Computed values

We ran WC on Fe13Co3 in P4/mmm and found that its magnetic moment per atom is 2.3 μ_B/atom.
We ran HSE06 on Ru2SrBaO6 in #44 and found that its magnetic moment per atom is 0.4 μ_B/atom.
When Co7Fe in #69 ((010) plane strained biaxially by -2%) is calculated with PBE, the magnetic moment per atom is 1.8 μ_B/atom.
We ran HSE06 on VWS4 in #187 and found that its magnetic moment per atom is 0.2 μ_B/atom.
When YMn2Al3 in P6/mmm is calculated with LDA (VWN), the magnetic moment per atom is 0.8 μ_B/atom.
When Ni2V2Ta2B in #119 is calculated with PBE, the magnetic moment per atom is 0.1 μ_B/atom.
When Co2MnP2O8 in #14 is calculated with PBE+U, the magnetic moment per atom is 0.0 μ_B/atom.
We ran PBE on cubic Laves phase Mn2Zr (spins antiparallel between neighbouring (001) planes) and found that its magnetic moment per atom is 0.0 μ_B/atom.
When Fe2BiLaO6 in #146 is calculated with PBE, the magnetic moment per atom is 0.0 μ_B/atom.
We ran optB88-vdW on V2ZnMgF10 in #5 and found that its magnetic moment per atom is 0.3 μ_B/atom.
Experiment gives unstrained Fe0.6Ni0.4 (alloy, Fm-3m) a saturation moment per atom of 1.8 μB (experimental value quoted from Swartzendruber et al.). When Ni2Fe3 in #123 ((001) plane strained biaxially by -2%) is calculated with PBEsol, the magnetic moment per atom is 1.6 μ_B/atom.
When Ni3CoHf2Si4 in #21 is calculated with LDA (remark: doubtful: the smearing may have much effect on the result), the magnetic moment per atom is 0.0 μ_B/atom.
We ran PBEsol on CoMoSi in #216 ((001) plane strained biaxially by -3%, remaining dimensions unchanged) and found that its magnetic moment per atom is 0.1 μ_B/atom.
When TiNaNBr in #160 is calculated with PBEsol, the magnetic moment per atom is 0.2 μ_B/atom.
We ran LDA (VWN) on IrCo5 in C2/m (+1.5% uniaxial strain along [100]) and found that its magnetic moment per atom is 1.2 μ_B/atom.
When Sn3Fe13 in #221 is calculated with WC, the magnetic moment per atom is 1.8 μ_B/atom.
We ran PBE+D3(BJ) on Hf2ZrVSe8 in P-3m1 (-1% biaxial strain in the (0001) plane) and found that its magnetic moment per atom is 0.1 μ_B/atom.
We ran PBEsol on Ni5CoFe2 in #47 ((100) plane strained biaxially by -2.4%) and found that its magnetic moment per atom is 1.3 μ_B/atom.
We ran LAK on GdOBr in #129 and found that its magnetic moment per atom is 2.3 μ_B/atom.
When Ni2CoFe in #166 ((0001) plane strained biaxially by -1%) is calculated with PBEsol, the magnetic moment per atom is 1.4 μ_B/atom.
We ran PBE on Cu8Cr6Be15 in #225 and found that its magnetic moment per atom is 0.0 μ_B/atom.
When cubic ZrMnF6 is calculated with r2SCAN, the magnetic moment per atom is 0.6 μ_B/atom.
When CrCuK4S4 in #23 is calculated with LDA, the magnetic moment per atom is 0.3 μ_B/atom.
We ran PBE on MnCa2Ge3 in #58 and found that its magnetic moment per atom is 0.0 μ_B/atom.
When TiTaO4 in P-4m2 is calculated with rSCAN, the magnetic moment per atom is 0.2 μ_B/atom.
In the lab, Co (Fm-3m) shows a saturation moment per atom of 1.745 μB (cubic, 0 K, absolute saturation). When Co in #225 is calculated with PBE, the magnetic moment per atom is 1.6 μ_B/atom.
We ran r2SCAN on MnBa2As2O9 in #11 and found that its magnetic moment per atom is 0.2 μ_B/atom.
When Al3Co6TaTi2 in #25 ((001) plane strained biaxially by +1%) is calculated with optB86b-vdW, the magnetic moment per atom is 0.0 μ_B/atom.
We ran PBE+U on PtEuCl4 in #60 and found that its magnetic moment per atom is 1.2 μ_B/atom.
When V2AgLiF8 in #63 is calculated with PBE+U, the magnetic moment per atom is 0.3 μ_B/atom.
We ran LDA on TaCrTe4 in #187 and found that its magnetic moment per atom is 0.0 μ_B/atom.
We ran PBE on D03 Fe3Ga in Fm-3m and found that its magnetic moment per atom is 1.5 μ_B/atom.